DFT results

Pt2NiSi3 (#160), biaxially strained by -3% in the (11-20) plane, cell otherwise fixed | LDA | density of states within about 0.2 eV of the Fermi level: 0.382 states/eV per atom
hexagonal WC (P-6m2), +0.75% biaxial strain in the (11-20) plane | MS-PBEl | density of states within about 0.2 eV of the Fermi level: 0.138 states/eV per atom | energy relative to the unstrained cell: 3.164 meV/atom | mean in-plane stress, positive in tension: 6.663 GPa
CdI2-type VTe2, collinear AFM, moments changing sign from one (10-11) plane to the next | HSE06+D3(BJ) | largest spin moment on one atom: 1.716 μB
ordered Sn0.5Ge0.5 (#4) | HSE06 | calculated band gap: 0.46 eV
B20 CrGe | RPA@PBEsol (remark: doubtful: it includes the strain energy of another functional's geometry) | formation energy: -0.05 eV per atom
AlAsSiS (#156), biaxially strained by +1% in the (0001) plane, cell otherwise fixed | r2SCAN+D3(BJ) | calculated smallest direct gap: 2.186 eV
Mn3Sn (#194) | MS-PBEl | net magnetic moment: 1.32 μB per atom
PdFe2Te4 (#12), uudd state | PBEsol | net magnetic moment: 0.00 μB per atom
S (C2/c) | LDA | mean electron effective mass: 0.30 electron masses
SnGe12Pb3 (Pm) | PBEsol | volume: 26.6 Å³ per atom
MnFe3Ni12 (#123), uniaxial [110] strain of -0.5% | CHGNet 0.3.0 (machine-learned potential) | volume: 11.0 Å³ per atom
ZnMnSi (#129) | rVV10 (remark: not the ground state) | volume: 14.0 Å³ per atom
Nb2Mo5 (#166) | MS2 | volume: 16.1 Å³ per atom
NaScTe2 (#166) | PET-OMat-S (machine-learned potential) | volume: 29.4 Å³ per atom
MgHg2S3 (#8) | r2SCAN | hole mass (harmonic mean over directions): 0.289 m_e | energy relative to the Imm2 order: 1.815 meV/atom
InGa3P2Sb2 (Cmm2) | B3PW91 | calculated smallest direct gap: 0.794 eV
HfTaGe (#129) | vdW-DF2 | density of states within about 0.2 eV of the Fermi level: 0.358 states/eV per atom
Ti6CrSb2 (#38), under 12 GPa | PBEsol | longest distance from Cr to its first shell of neighbours: 2.378 Å | change in volume: -7.852 %
BaPd2S4 (#11), biaxial ε_∥ = +0.8%, (001) plane | evGW0@PBEsol | calculated smallest direct gap: 1.851 eV
C5H10N2O2 (#15) | rVV10 | mean electron effective mass: 1.31 electron masses
2H-ZnSe | PBEsol | volume: 22.4 Å³ per atom [observed: volume 22.39 Å³/atom (diffraction)]
N (#194) | HSE06+D3 (remark: doubtful: two programs disagree under rev-vdW-DF2) | volume: 21.6 Å³ per atom
MgMnW2O8 (#3), FM configuration | PBEsol | largest spin moment on one atom: 3.868 μB
Pt6GeSi2 (#69) | r2SCAN | volume: 15.9 Å³ per atom
MnB2GeO6 (#148), FM state | r2SCAN+rVV10 | net magnetic moment: 0.50 μB per atom
Ga4NPAs2 (#115) | HSE12s | calculated smallest direct gap: 0.830 eV
FeSeO (P21/c), -1.2% biaxial strain in the (100) plane | HSE06 | lattice constant a: 5.356 Å | lattice constant b: 5.174 Å | lattice constant c: 5.286 Å | density: 7.027 g/cm³ | mean distance to the nearest neighbour: 1.907 Å | shortest distance from Se to its first shell of neighbours: 1.843 Å
Ag2ZnSnS4 (P-42c) | HSE06 | calculated band gap: 1.50 eV
CdSe (#152) | PBEsol (remark: doubtful) | volume: 25.0 Å³ per atom [observed: CdSe (P63mc): volume 28.05 Å³/atom (diffraction)]
NpCl3 (#176) | PBEsol | largest spin moment on one atom: 3.699 μB
La4Ir3Zn (#25), uniaxial [100] strain of +1.5% | r2SCAN | longest distance from La to its first shell of neighbours: 3.397 Å | mean transverse strain: -0.555 %
FePd2 (#62) | PET-OMat-S (machine-learned potential) | formation energy: -0.10 eV per atom